cubic SrHfO3 (space group Pm-3m)
functional: PBEsol
Voigt-Reuss-Hill Poisson ratio ν_VRH: 0.250
longitudinal wave velocity of the polycrystalline aggregate: 6.462 km s⁻¹
speed of sound (shear waves, polycrystal): 3.731 km s⁻¹
θ_D from elastic constants: 514.8 K
observed: SrHfO3 (orthorhombic perovskite, Pnma): longitudinal speed of sound = 6118 m/s (ceramic, 298 K, 91% dense, ultrasonic pulse-echo), transverse speed of sound = 3531 m/s, or 3.531 km/s (ceramic, 298 K, 91% dense, ultrasonic pulse-echo), Debye temperature = 490 K (ceramic, from elastic constants, 91% dense, ultrasonic pulse-echo)

perovskite-type Sc3BIn
functional: PBE
Voigt-Reuss-Hill Poisson ratio ν_VRH: 0.214
longitudinal wave velocity of the polycrystalline aggregate: 6.004 km s⁻¹
speed of sound (shear waves, polycrystal): 3.620 km s⁻¹
θ_D from elastic constants: 434.6 K

germanium (Ge)
functional: r2SCAN
Voigt-Reuss-Hill Poisson ratio ν_VRH: 0.200
empirical-model Hv: 8.295 GPa
longitudinal wave velocity of the polycrystalline aggregate: 5.276 km s⁻¹
speed of sound (shear waves, polycrystal): 3.230 km s⁻¹
θ_D from elastic constants: 373.8 K
observed: Poisson's ratio = 0.28, Knoop hardness = 800 kgf/mm² (diamond, 298 K), longitudinal speed of sound = 5.41 km/s, transverse speed of sound = 3.1 km/s (293 K), Debye temperature = 374 K (diamond, 300 K)

rock-salt PbTe (space group Fm-3m)
functional: PBEsol
Voigt-Reuss-Hill Poisson ratio ν_VRH: 0.247
longitudinal wave velocity of the polycrystalline aggregate: 3.127 km s⁻¹
speed of sound (shear waves, polycrystal): 1.811 km s⁻¹
θ_D from elastic constants: 185.8 K
observed: Poisson's ratio = 0.27 (cubic, polycrystal, 293 K, isotropic average from single-crystal data), longitudinal speed of sound = 2910 m/s (300 K, ultrasonic pulse-echo), transverse speed of sound = 1600 m/s (NaCl type), Debye temperature = 127 K (NaCl type, 298 K, diffraction, X-ray Debye-Waller factors)

gallium(III) phosphide (GaP), cell parameters taken from GaAs
functional: PBE
Voigt-Reuss-Hill Poisson ratio ν_VRH: 0.112
longitudinal wave velocity of the polycrystalline aggregate: 5.264 km s⁻¹
speed of sound (shear waves, polycrystal): 3.479 km s⁻¹
θ_D from elastic constants: 394.8 K
observed: unstrained GaP (F-43m): Poisson's ratio = 0.305 (298 K), longitudinal speed of sound = 6.32 km/s (298 K), transverse speed of sound = 3.75 km/s; unstrained GaP (sphalerite, F-43m): Debye temperature = 446 K

zinc-blende GaN (space group F-43m)
functional: PBE+D3(BJ)
Voigt-Reuss-Hill Poisson ratio ν_VRH: 0.256
empirical-model Hv: 15.70 GPa
longitudinal wave velocity of the polycrystalline aggregate: 7.255 km s⁻¹
speed of sound (shear waves, polycrystal): 4.152 km s⁻¹
θ_D from elastic constants: 608.0 K
observed: Knoop hardness = 1830 kgf/mm², or 17.95 GPa (zincblende); GaN (P63mc): Poisson's ratio = 0.18 (single crystal, 298 K), longitudinal speed of sound = 7.8 km/s (from the single-crystal elastic constants), transverse speed of sound = 4.44 km/s (from the single-crystal elastic constants); GaN (wurtzite, P63mc): Debye temperature = 600 K

WRb2Cl6 (space group Fm-3m, cubic)
functional: PBE
Voigt-Reuss-Hill Poisson ratio ν_VRH: 0.289
longitudinal wave velocity of the polycrystalline aggregate: 2.211 km s⁻¹
speed of sound (shear waves, polycrystal): 1.204 km s⁻¹
θ_D from elastic constants: 129.2 K

Ge5SiN8 (space group F-43m)
functional: PBE
Voigt-Reuss-Hill Poisson ratio ν_VRH: 0.199
empirical-model Hv: 25.95 GPa
longitudinal wave velocity of the polycrystalline aggregate: 8.723 km s⁻¹
speed of sound (shear waves, polycrystal): 5.349 km s⁻¹
θ_D from elastic constants: 817.6 K

HfZr3N4 (space group Pm-3m)
functional: LDA
Voigt-Reuss-Hill Poisson ratio ν_VRH: 0.254
longitudinal wave velocity of the polycrystalline aggregate: 7.502 km s⁻¹
speed of sound (shear waves, polycrystal): 4.309 km s⁻¹
θ_D from elastic constants: 630.1 K

zincblende magnesium sulphide
functional: PBEsol
Voigt-Reuss-Hill Poisson ratio ν_VRH: 0.359
longitudinal wave velocity of the polycrystalline aggregate: 6.313 km s⁻¹
speed of sound (shear waves, polycrystal): 2.964 km s⁻¹
θ_D from elastic constants: 351.7 K

KH (space group Fm-3m)
functional: r2SCAN
Voigt-Reuss-Hill Poisson ratio ν_VRH: 0.195
longitudinal wave velocity of the polycrystalline aggregate: 4.493 km s⁻¹
speed of sound (shear waves, polycrystal): 2.766 km s⁻¹
θ_D from elastic constants: 321.0 K

Sr2ZrSnO6 (space group Fm-3m), on the lattice of Ba2ZrSnO6
functional: PBEsol
Voigt-Reuss-Hill Poisson ratio ν_VRH: 0.244
longitudinal wave velocity of the polycrystalline aggregate: 6.641 km s⁻¹
speed of sound (shear waves, polycrystal): 3.863 km s⁻¹
θ_D from elastic constants: 525.6 K

cesium lead triiodide (CsPbI3) (space group Pm-3m, cubic)
functional: BLYP
Voigt-Reuss-Hill Poisson ratio ν_VRH: 0.302
longitudinal wave velocity of the polycrystalline aggregate: 2.145 km s⁻¹
speed of sound (shear waves, polycrystal): 1.143 km s⁻¹
θ_D from elastic constants: 98.92 K

Cd3GaN (space group Pm-3m)
functional: PBEsol
Voigt-Reuss-Hill Poisson ratio ν_VRH: 0.410
longitudinal wave velocity of the polycrystalline aggregate: 3.542 km s⁻¹
speed of sound (shear waves, polycrystal): 1.386 km s⁻¹
θ_D from elastic constants: 176.0 K

aluminum antimonide (AlSb)
functional: PBEsol
Voigt-Reuss-Hill Poisson ratio ν_VRH: 0.271
empirical-model Hv: 4.392 GPa
longitudinal wave velocity of the polycrystalline aggregate: 4.683 km s⁻¹
speed of sound (shear waves, polycrystal): 2.623 km s⁻¹
θ_D from elastic constants: 282.2 K
observed: Poisson's ratio = 0.33 (zincblende), Knoop hardness = 400 kgf/mm², longitudinal speed of sound = 4.91 km/s, transverse speed of sound = 2.84 km/s, Debye temperature = 292 K

gallium(III) arsenide (GaAs)
functional: PBE+D3(BJ)
Voigt-Reuss-Hill Poisson ratio ν_VRH: 0.241
empirical-model Hv: 6.407 GPa
longitudinal wave velocity of the polycrystalline aggregate: 4.868 km s⁻¹
speed of sound (shear waves, polycrystal): 2.845 km s⁻¹
θ_D from elastic constants: 330.7 K
observed: Poisson's ratio = 0.29 (sphalerite), Knoop hardness = 750 kgf/mm², or 7.35 GPa (300 K), longitudinal speed of sound = 5.24 km/s, transverse speed of sound = 3.35 km/s (single crystal, 300 K, piezoelectrically active shear mode), Debye temperature = 345 K (cubic, 300 K)

pyrite-type HAlO2
functional: PBEsol
Voigt-Reuss-Hill Poisson ratio ν_VRH: 0.224
longitudinal wave velocity of the polycrystalline aggregate: 10.68 km s⁻¹
speed of sound (shear waves, polycrystal): 6.368 km s⁻¹
θ_D from elastic constants: 1110 K
observed: HAlO2 (Pmn21): longitudinal speed of sound = 10.04 km/s (single crystal, 295 K, Brillouin scattering), transverse speed of sound = 6.41 km/s (single crystal, 295 K, Brillouin scattering)

Cs2WCl6 (space group Fm-3m), on the lattice of Rb2WCl6
functional: PBE
Voigt-Reuss-Hill Poisson ratio ν_VRH: 0.310
longitudinal wave velocity of the polycrystalline aggregate: 2.488 km s⁻¹
speed of sound (shear waves, polycrystal): 1.305 km s⁻¹
θ_D from elastic constants: 140.3 K

Rb2WBr6 (space group Fm-3m)
functional: PBE
Voigt-Reuss-Hill Poisson ratio ν_VRH: 0.292
longitudinal wave velocity of the polycrystalline aggregate: 1.913 km s⁻¹
speed of sound (shear waves, polycrystal): 1.036 km s⁻¹
θ_D from elastic constants: 105.9 K

rocksalt titanium monocarbide (space group Fm-3m, cubic)
functional: PBE
Voigt-Reuss-Hill Poisson ratio ν_VRH: 0.208
longitudinal wave velocity of the polycrystalline aggregate: 10.08 km s⁻¹
speed of sound (shear waves, polycrystal): 6.120 km s⁻¹
θ_D from elastic constants: 929.2 K
observed: Poisson's ratio = 0.17 (sound velocity), longitudinal speed of sound = 10.12 km/s (ceramic, ultrasonic pulse-echo), transverse speed of sound = 6.1 km/s (ceramic, 96% dense, pulse-echo ultrasonic), Debye temperature = 845 K (calorimetric)

silicon (Si)
functional: PBE
Voigt-Reuss-Hill Poisson ratio ν_VRH: 0.215
empirical-model Hv: 9.463 GPa
longitudinal wave velocity of the polycrystalline aggregate: 8.694 km s⁻¹
speed of sound (shear waves, polycrystal): 5.241 km s⁻¹
θ_D from elastic constants: 631.0 K
observed: Poisson's ratio = 0.22 (diamond, single crystal), Knoop hardness = 1150 kgf/mm², or 11.28 GPa (diamond, 300 K), longitudinal speed of sound = 9.2 km/s, transverse speed of sound = 5.3 km/s (cubic), Debye temperature = 645 K (single crystal, 280 K)

BaSrNb2O6 (space group Fm-3m)
functional: vdW-DF-cx
Voigt-Reuss-Hill Poisson ratio ν_VRH: 0.277
longitudinal wave velocity of the polycrystalline aggregate: 7.092 km s⁻¹
speed of sound (shear waves, polycrystal): 3.938 km s⁻¹
θ_D from elastic constants: 549.4 K

zincblende zinc(II) oxide
functional: PBEsol
Voigt-Reuss-Hill Poisson ratio ν_VRH: 0.375
longitudinal wave velocity of the polycrystalline aggregate: 5.889 km s⁻¹
speed of sound (shear waves, polycrystal): 2.633 km s⁻¹
θ_D from elastic constants: 388.0 K
observed: ZnO (P63mc): Poisson's ratio = 0.358 (single crystal), longitudinal speed of sound = 6.33 km/s, transverse speed of sound = 2.84 km/s (293 K); ZnO (zincite, P63mc): Debye temperature = 410 K (polycrystal, 298 K, from elastic constants, 99% dense)

zincblende magnesia
functional: r2SCAN
Voigt-Reuss-Hill Poisson ratio ν_VRH: 0.325
longitudinal wave velocity of the polycrystalline aggregate: 8.365 km s⁻¹
speed of sound (shear waves, polycrystal): 4.261 km s⁻¹
θ_D from elastic constants: 623.9 K
observed: MgO (Fm-3m): Debye temperature = 950 K (calorimetric, from low-temperature heat capacity); MgO (phase not stated): Poisson's ratio = 0.18 (zero pressure); MgO (rock salt, Fm-3m): longitudinal speed of sound = 9.709 km/s (293 K, Hill average of single-crystal constants, resonance), transverse speed of sound = 6.049 km/s (300 K, Hill average of single-crystal elastic constants, ultrasonic pulse)